Computed values

Formula & Space group & experimental value & Method & Volume [A^3/atom] \\
\hline
Ag$_{3}$Sn & Pmmn & volume 18.49 Å³/atom (diffraction) & DFT-PBE & 19.4 \\